Simulation summary

BaRu2GeAs [I4mm, No. 107]
functional: optB86b-vdW
volume: 21 A^3/atom

CaNiGe [P4/nmm, No. 129]
functional: DFT-HSE06
volume: 19 A^3/atom

L21 TiCu2Al, (001) biaxial strain, ε = +1.6%
functional: DFT (LDA)
minimum optical phonon frequency ω_min at the Γ point (imaginary modes negative): 142.3 cm-1

LaScZn4 [P6/mmm, No. 191]
functional: DFT (LDA)
formation enthalpy: -0.4 eV atom⁻¹

Ga3AlPAs3 [Amm2, No. 38], (001) biaxial strain, ε = +0.75%
functional: LAK
remark: doubtful: the cell may not be fully relaxed
theoretical smallest direct gap: 1.491 eV

Hg2Zn4S5Se [R3m]
functional: Stillinger-Weber (force field)
volume: 22 A^3/atom

Ba2MgB2O6 [R-3m]
functional: DFT-PBEsol
volume: 12 A^3/atom
observed: volume 12.38 Å³/atom (diffraction)

BaSrPBr [R3m, No. 160]
functional: DFT-r2SCAN
formation enthalpy: -1.8 eV atom⁻¹